Computed values

Crystal	Symmetry	Case	Functional	Remark	Result	observed
Sn3Ge4Si3	Cm	+1.6% biaxial strain in the (100) plane, other dimensions held	PBE	-	mean NN distance 2.547 Å; minimum distance from Sn to its nearest neighbors 2.609 Å; maximum first-shell bond length around tin 2.717 Å	-
TbYNi4	F-43m	-	PBEsol	-	unit-cell edge length a 7.050 Å; density ρ 9.147 g/cm^3; mean NN distance 2.633 Å; minimum distance from Tb to its nearest neighbors 2.922 Å; maximum first-shell bond length around terbium 3.053 Å	-
ordered Hf0.5Zr0.5C	P4/mmm	-	PET-MAD-S 1.6 (machine-learned potential)	-	elastic tensor component C44 153.7 GPa; Poisson's ratio from the Hill-averaged bulk and shear moduli 0.185; polycrystalline longitudinal sound velocity 6.723 km s⁻¹; isotropic aggregate V_S 4.180 km s⁻¹; Debye temperature from elastic wave velocities 585.9 K	-
NbAl5	P6322	+1.6% axial strain in the [0001] direction	optB88-vdW	-	calculated band gap E_g 0.0 eV	-
Pb3Fe2Si4O14	P321	-	PBE+U	-	magnetic moment 0.0 μB/atom	-
PtNiGeSi	P4mm	under biaxial strain of +3% in the (010) plane	PBE	-	lattice constant c 5.150 Å; density ρ 10.24 g/cm^3; mean NN distance 2.498 Å; minimum distance from Ge to its nearest neighbors 2.490 Å; maximum first-shell bond length around germanium 2.593 Å; relative change in the (010) interplanar spacing -4.520 %	-
ordered Ge0.5Si0.5O2	Cmmm	(001) plane strained biaxially by +2.4%, remaining dimensions unchanged	PET-OMAD-S (machine-learned potential)	-	E(ε) − E(0) 14.95 meV atom⁻¹; mean biaxial stress (tension positive) 10.67 GPa	-
Pd3Ir2NiSi3	Pm	-	r2SCAN	-	atomic volume 14 A^3/atom	-
ScGaAl2O6	P-3m1	fixed ScInAl2O6 cell	PBE	-	lowest zone-center optical phonon frequency (negative if imaginary) 98.29 1/cm; average electronic part of the relative permittivity 4.117; long-wavelength index of refraction (isotropic average) 2.029; optical birefringence (extraordinary minus ordinary) -0.095	-
NiCu3Al4	P4/mmm	-0.75% biaxial strain in the (110) plane	PET-OMat-S (machine-learned potential)	-	E(ε) − E(0) 1.062 meV atom⁻¹; mean biaxial stress (tension positive) -1.757 GPa	-
Ti2AlC MAX phase	P63/mmc	at 3 GPa	PBE	-	unit-cell edge length a 3.047 Å; lattice constant c 13.64 Å; density ρ 4.081 g/cm^3; mean NN distance 2.291 Å; average distance from the Ti site to its 3 nearest neighbors 2.100 Å	Ti2AlC (211 MAX phase, P63/mmc) at ambient pressure: density = 4.1 g/cm³; Ti2AlC (H phase, Cr2AlC type, P63/mmc) at ambient pressure: a = 3.06, c = 13.62 Å
WIrO4	Cmmm	-	PW91	without LO-TO splitting	top zone-centre optical mode 724 1/cm	-
MoFe2B4	Immm	under biaxial strain of +1.5% in the (100) plane	LDA	-	magnetic moment 0.2 μB/atom	-
K4CdP2	R-3m	-	PBE	-	calculated E_g (direct) 0.913 eV	-
TiGe	P63/mmc	-	PET-OMat-S (machine-learned potential)	-	lowest zone-center optical phonon frequency (negative if imaginary) 113.8 1/cm	-
rutile HfO2	-	-	r2SCAN	-	atomic volume 13 A^3/atom	HfO2 (P21/c): volume = 11.53 Å³/atom (diffraction)